[PET-OMAD-S (machine-learned potential)] tetragonal MgBeSi2As4 in I-4, No. 82: cell volume per atom = 21.1 Å³/atom
[MACE-MPA-0 (machine-learned potential)] trigonal Hg2Sn4Se5Te in P3m1, No. 156: cell volume per atom = 27.2 Å³/atom
[BEEF-vdW] orthorhombic BaPbHf2O6 in Imm2, No. 44: cell volume per atom = 14.7 Å³/atom
[DFT (r2SCAN)] monoclinic Mg2Hg4SeS5 in Cm, No. 8: cell volume per atom = 25.4 Å³/atom
[PET-OMAD-S+D3(BJ) (machine-learned potential)] Hf2GeN4 in I-42d, +2.4% uniaxial strain along [001]: cell volume per atom = 12.4 Å³/atom
[DFT-PBEsol] rhombohedral YMn2Cu in R3m, No. 160 (remark: doubtful: the run may have ended in a false, metastable or unconverged electronic or spin state): cell volume per atom = 16.0 Å³/atom
[DFT (r2SCAN)] hexagonal SiSn in P-6m2, No. 187: cell volume per atom = 27.1 Å³/atom
[DFT (r2SCAN)] rhombohedral Al4C3 in R-3m, -0.75% biaxial strain in the (11-20) plane: cell volume per atom = 11.3 Å³/atom [experiment: unstrained Al4C3 (R-3m): volume = 11.42 Å³/atom (diffraction)]
[DFT (r2SCAN)] Pt7Ni in Fm-3m, +1% biaxial strain in the (001) plane: cell volume per atom = 15.0 Å³/atom
[PET-OMAD-S (machine-learned potential)] TaSiC2 in P63mc: cell volume per atom = 12.2 Å³/atom
[DFT-PBEsol] monoclinic Zr6Al2GaC3 in C2/m, No. 12: cell volume per atom = 16.8 Å³/atom
[HSEsol+SOC] tetragonal Pt3In in I4/mmm, No. 139: cell volume per atom = 15.7 Å³/atom [experiment: Pt3In (Pm-3m): volume = 15.86 Å³/atom (diffraction)]
[DFT (r2SCAN)] Sc2InYN4 in C2/m: cell volume per atom = 12.6 Å³/atom
[DFT-PBEsol] monoclinic HgZn3S2Se2 in Pm, No. 6, +1% uniaxial strain parallel to [100]: cell volume per atom = 22.3 Å³/atom
[DFT-PBEsol] tetragonal NaZn2AlO4 in I-42m, No. 121: cell volume per atom = 11.8 Å³/atom
[SevenNet-0+D3(BJ) (machine-learned potential)] rhombohedral LiGaSn2O6 in R3, No. 146: cell volume per atom = 11.1 Å³/atom
[DFT-PBEsol] trigonal Sr3Ag2Mg2P4 in P-3m1, No. 164, (10-10)-plane biaxial strain: +2%: cell volume per atom = 23.3 Å³/atom
[r2SCAN+D4] tetragonal SrIn2Se4 in I422, No. 97: cell volume per atom = 29.1 Å³/atom
[DFT (r2SCAN)] HgZnSSe in R3m, -1.5% biaxial strain in the (0001) plane: cell volume per atom = 23.8 Å³/atom
[DFT (r2SCAN)] rhombohedral CoNi2Cu3Sn6 in R-3, No. 148: cell volume per atom = 17.7 Å³/atom
[TM] hexagonal TaB4 in P6_3/mmc, No. 194: cell volume per atom = 8.6 Å³/atom
[SCAN+rVV10] cubic Y6Al2N in Fm-3m, No. 225: cell volume per atom = 24.4 Å³/atom
[r2SCAN+rVV10] monoclinic CoAsO4 in C2/m, No. 12: cell volume per atom = 10.2 Å³/atom
[r2SCAN+D3(BJ)] monoclinic Au3Ga3SSe5 in Cm, No. 8: cell volume per atom = 24.4 Å³/atom